orthorhombic CdSn3TeSSe2 [Amm2], on the lattice of CdZn3TeSSe2 by r2SCAN+rVV10+SOC => density of states within about 0.2 eV of the Fermi level 0.314 states/eV per atom
Al2S2Se [I41md], on the lattice of Ga2S2Se by HSE06 => calculated smallest direct gap 4.030 eV
orthorhombic CoCu7 [Fmmm] by MACE-MPA-0 (machine-learned potential) => bulk modulus 135 GPa
ScRuNiIn [F-43m] by MACE-MPA-0 (machine-learned potential) => shear modulus (Hill average) 52.02 GPa, Young's modulus (Hill average) 138.8 GPa, elastic constant C11 182.0 GPa, elastic constant C12 118.2 GPa, elastic constant C44 72.21 GPa, Poisson's ratio (Hill average) 0.334
monoclinic HfVSi2O7 [C2] by HSE06 => magnetic moment 0.27 μB per atom
trigonal InGa2AsSb2 [P3m1], -3% biaxial strain in the (10-10) plane by vdW-DF-cx => density of states within about 0.2 eV of the Fermi level 0.069 states/eV per atom
triclinic Cd2Zn4SeS5 [P1] by r2SCAN => lowest optical phonon at the zone centre (negative if imaginary) 51.60 cm⁻¹, mean electronic relative permittivity 5.641, long-wavelength refractive index (mean over directions) 2.375
RbKSn2Sb2 [P4mm] by MACE-MPA-0 (machine-learned potential) => volume 38.7 Å³ per atom
tetragonal Zr2Cu2GeSiSb2 [P-4m2], on the lattice of Zr2Cu2GeSiAs2 by r2SCAN+D3(BJ) => density of states within about 0.2 eV of the Fermi level 0.196 states/eV per atom
tetragonal CsRbCaH4 [I4mm] by ωB97X => calculated smallest direct gap 9.001 eV
orthorhombic Nb2MoCN2 [Amm2] by r2SCAN => density of states within about 0.4 eV of the Fermi level 0.191 states/eV per atom, highest zone-centre vibration of the computed cell 662.5 cm⁻¹
trigonal Rb2KBr3 [P-3m1] by r2SCAN => volume 39.7 Å³ per atom
orthorhombic Ta3Ga [Pmmn] by r2SCAN+SOC => density of states within about 0.2 eV of the Fermi level 0.767 states/eV per atom
Mo2PdSi3 [Amm2] by HSE06 => density of states within about 0.2 eV of the Fermi level 0.496 states/eV per atom
trigonal PtAs [P-3m1] by PBEsol => phonon-limited resistivity at 300 K 9.6 μΩ cm
monoclinic Cs2K2Cd4AsP3 [Cm] by HSE06 (remark: without LO-TO splitting) => highest zone-center phonon 297 cm⁻¹
tetragonal Sc2Zr2Ag [I4/mmm] by r2SCAN => volume 22.1 Å³ per atom
tetragonal HfThCl8 [I-4m2], +1.5% biaxial strain in the (110) plane by PBEsol => energy relative to the unstrained cell 1.749 meV/atom, mean in-plane stress, positive in tension 0.745 GPa
cubic Pt3Al [Pm-3m] by LDA (VWN)+SOC => density of states within about 0.2 eV of the Fermi level 0.650 states/eV per atom, mean Fermi velocity 3.514 10⁵ m/s
CrB-type HfAl [Cmcm] by LDA => density of states within about 0.2 eV of the Fermi level 0.597 states/eV per atom, mean Fermi velocity 4.616 10⁵ m/s
rhombohedral Ge2Bi2STe4 [R3m] by r2SCAN => calculated band gap 0.73 eV
rhombohedral ErTlSe2 [R-3m] by SevenNet-l3i5 (machine-learned potential) => lowest optical phonon at the zone centre (negative if imaginary) 35.49 cm⁻¹
tetragonal Sc2GaAlN4 [P4/mmm], at 4.5 GPa by PBEsol => lowest optical phonon at the zone centre (negative if imaginary) 128.9 cm⁻¹
orthorhombic CdZn4S4Se [Imm2] by PET-OMat-S (machine-learned potential) => volume 22.0 Å³ per atom
LuSb2O4Cl [P4/mmm], +2.4% biaxial strain in the (100) plane by r2SCAN (remark: without LO-TO splitting) => highest zone-center phonon 568 cm⁻¹
tetragonal Y2ScAg [P4mm], on the lattice of Y2ScZn by HSE06 => calculated band gap 0.00 eV
tetragonal CuAgZnSiSe4 [I-4] by HSE06 => volume 22.9 Å³ per atom
MnSnBr6 [R-3] by HSE06 => volume 29.5 Å³ per atom
CdHg3Te4 [Amm2] by SG4 => lowest optical phonon at the zone centre (negative if imaginary) 17.05 cm⁻¹
orthorhombic BaInGe [Pnma] by r2SCAN (remark: doubtful) => volume 30.3 Å³ per atom
cubic Co [Pm-3n] by HSE12 => calculated band gap 0.00 eV; vs lab value: Co (P63/mmc): band gap = 0 eV (a metal, no gap)
monoclinic Ba2Cu3AgO4 [C2/m], -2% uniaxial strain along [010] by PBEsol => volume 16.4 Å³ per atom